Calculated properties

Sr5CaMg2Ag4 (I4/mmm) was studied in r2SCAN, where its atomic volume equals 31.2 Å3/atom. ScHfTi$_2$Sb$_2$ (No. 107) was studied in optB88-vdW, where its theoretical bandgap equals 0.00 eV. Within RS-DDH, vacancy-ordered double perovskite rubidium hexachlorostannate(IV) (No. 225) (+2% axial strain in the [001] direction) is found to have a theoretical minimum direct energy gap of 5.460 eV. Experimentally, unstrained Rb2SnCl6 (Fm-3m) has an optical gap of 4.42 eV (powder, diffuse reflectance). Within HSE06, CuAl3Ga2O8 (Imm2) is found to have an atomic volume of 9.6 Å3/atom. SnO (Pmn21) (+2.4% shear strain between [100] and [001]) was studied in rev-vdW-DF2 (remark: doubtful: it relaxed to a cell whose proportions differ from the given one's by over 8%), where its frequency of the lowest Γ-point optical mode (negative values denote imaginary frequencies) equals 87.14 cm^-1. Within LDA, TaRh$_2$ (No. 63) ((010) in-plane biaxial strain of -3.6%) is found to have an atomic volume of 14.1 Å3/atom. Within PET-OMat-S (machine-learned potential), Sr$_3$STe$_2$ (No. 164) is found to have an atomic volume of 34.4 Å3/atom. Within r2SCAN+rVV10, PbCdSe2 (P4/nmm) is found to have an atomic volume of 26.0 Å3/atom. Within PET-OMat-S (machine-learned potential), Zr$_2$InN (No. 194) ((0001) in-plane biaxial strain of -0.75%) is found to have a frequency of the lowest Γ-point optical mode (negative values denote imaginary frequencies) of 61.05 cm^-1. Within r2SCAN, La$_2$NCl (No. 166) (lattice fixed to that of La$_2$CCl) (remark: doubtful: two programs disagree under PBEsol) is found to have a Drude plasma energy ħω_p along the c axis of 0.581 eV and a ρ$_{0λ}$ along c of 328.0 10⁻¹⁶ Ω m². Within PBEsol, CaSc$_2$SnO$_6$ (No. 146) (remark: without LO-TO splitting) is found to have a maximum zone-center phonon frequency (no LO-TO splitting) of 646 cm^-1. MgPb$_2$SSe$_2$ (No. 36) was studied in DD-r2SCANH, where its theoretical bandgap equals 1.99 eV. Within r2SCAN, Mg$_5$ZnTe$_6$ (No. 162) (-2% axial strain in the [0001] direction) is found to have a frequency of the lowest Γ-point optical mode (negative values denote imaginary frequencies) of 46.93 cm^-1. Within AM05, ordered Mg$_{0.25}$Cd$_{0.25}$Hg$_{0.5}$S (No. 6) is found to have a m$_h$* (harmonic average over directions) of 0.296 m_e. Sr2Cd4AlInSi2 (C2) was studied in HISS, where its D(E) averaged from about 0.2 eV below to about 0.2 eV above E$_F$ equals 0.184 states/eV per atom. Within r2SCAN, RbAu$_2$PTe$_4$ (No. 23) is found to have an average electron effective mass of 0.66 m_e.